At the AM05 level, Tl₂AgRhH₆ (space group P3̄m1) shows a calculated bandgap energy of 1.57 eV.

At the vdW-DF2 level, ordered In₀.₅Al₀.₅MoO₄ (space group P3̄m1) shows a softest optical mode frequency at q = 0 (negative if unstable) of -35.41 cm-1.

At the PBEsol level, Sr₃Ca₂Bi₂O₂ (space group P4̄m2) shows an E_f of -1.76 eV atom⁻¹.

At the r2SCAN+SOC level, indium(I) selenide (space group Cmcm) shows an E_f of -0.40 eV atom⁻¹.

At the r2SCAN+rVV10 level, Cd₃HgZn₂Te₆ (space group P3m1) shows an average volume per atom of 32.4 Å³ per atom.

According to PET-OMat-S (machine-learned potential), Al5N2As3 (space group I-4m2) has a bulk modulus of 100 GPa.

At the r2SCAN+rVV10 level, TiIn₃ (space group I4/mmm) shows an E_f of -0.15 eV atom⁻¹.

At the WC level, Ba₂Ga₃Si (space group Amm2) shows a DOS within ~0.4 eV of EF of 0.578 states/eV per atom.

According to HSE12s, ordered ZnSi₀.₂₅Ge₀.₇₅N₂ (space group P1) (remark: doubtful: it includes the strain energy of another functional's geometry) has a ΔH_mix relative to ZnSiN₂ (Pna21) and ZnGeN₂ (Pna21) of 3.716 meV atom⁻¹.

According to SOGGA, BaSnN2 (space group I-42d) has an elastic stiffness coefficient c13 of 64.67 GPa, an elastic stiffness coefficient c33 of 81.59 GPa, an elastic stiffness coefficient c44 of 41.42 GPa, a Poisson's ratio (Hill) of 0.333, a polycrystalline P-wave velocity of 4.481 km s⁻¹ and a transverse sound velocity vt of the polycrystalline aggregate of 2.241 km s⁻¹.

At the PBEsol level, AgCuAl₂ (space group I4̄m2) shows a density ρ of 6.355 g/cm³, a mean nearest-neighbour distance of 2.719 Å, a length of lattice vector a of 3.845 Å, a unit-cell parameter c of 7.966 Å and a mean distance between the silver site and the 12 closest atoms of 2.752 Å.

At the HSE06 level, Na₂LiP (space group P6₃/mmc) shows a calculated direct band gap of 1.531 eV.

According to r²SCAN, BaClBr (space group P4/nmm) (on the lattice of SrClBr) has a mean nearest-neighbour distance of 3.103 Å and a mean distance between the barium site and the 8 closest atoms of 3.122 Å.

At the r²SCAN level, In₃Al₂NP₄ (space group Imm2) shows a length of lattice vector a of 3.928 Å, a b-axis lattice constant of 19.55 Å, a unit-cell parameter c of 5.453 Å, a density ρ of 4.255 g/cm³ and a mean nearest-neighbour distance of 2.255 Å.

According to optB88-vdW, TiCo₄Cu₃ (space group I4/mmm) has a magnetization M of 0.55 Bohr magnetons per atom.

At the MS2 level, hcp gold shows an average volume per atom of 16.9 Å³ per atom. Experiment gives Au (P63/mmc) a volume of 17.77 Å³/atom (diffraction).